Computed values

r2SCAN+rVV10 predicts that TiMnCoSn (F-43m) has a theoretical minimum direct band gap of 0.342 eV.
evGW@r2SCAN gives HgZnTe2 (P-4m2) (+1.5% (001) biaxial strain) a theoretical minimum direct band gap of 0.953 eV.
HSE gives KNaIn2Br4 (P2/m) a theoretical minimum direct band gap of 3.208 eV.
WC predicts that KLiZnTe2 (P3m1) has a theoretical minimum direct band gap of 0.710 eV.
HSE predicts that Al4P2AsSb (I-4) has a theoretical minimum direct band gap of 1.841 eV.
GW (G0W0@PBE) gives Tl2ZrBr5I (I4mm) (at the lattice parameters of Cs2ZrBr5I) a theoretical minimum direct band gap of 3.962 eV.
r2SCANh predicts that Ga2Al5P4As3 (R3m) has a theoretical minimum direct band gap of 2.332 eV.
DFT-LDA gives BaPbHgO2Br2 (Cm) a theoretical minimum direct band gap of 2.638 eV.
RS-DDH gives SnS (Pnma) (+1.2% [001] uniaxial strain) a theoretical minimum direct band gap of 0.964 eV. In experiments on unstrained SnS (orthorhombic layered, Pnma), the smallest direct gap is 1.33 eV (single crystal, 300 K, spectroscopic ellipsometry).
HISS gives MgCd2Zn3O6 (R3) a theoretical minimum direct band gap of 3.142 eV and a hole effective mass (harmonic mean over directions) of 0.924 m0.
PBE0 predicts that LiScC (F-43m) has a theoretical minimum direct band gap of 2.368 eV.
HSE gives BaHfN2 (P4/nmm) a theoretical minimum direct band gap of 2.358 eV. Experimentally, it has a smallest direct gap of 2.18 eV (298 K, diffuse reflectance).
HISS predicts that MgCdSi2P4 (I-4) (+1.2% (001) biaxial strain) has a theoretical minimum direct band gap of 2.264 eV, an elastic strain energy of 1.962 meV/atom and a half-trace of the in-plane stress tensor (compression negative) of 1.245 GPa.
rVV10 predicts that SP2O6F2 (P-3) has a theoretical minimum direct band gap of 3.279 eV.
GGA-PBEsol predicts that CsRbS2 (Pmc21) has a theoretical minimum direct band gap of 1.821 eV.
GW (G0W0@HSE06) predicts that rhombohedral ScCuO2 has a theoretical minimum direct band gap of 3.859 eV. In the lab, it shows an optical gap of 3.88 eV (3-layer polytype, powder, UV-vis absorption spectra).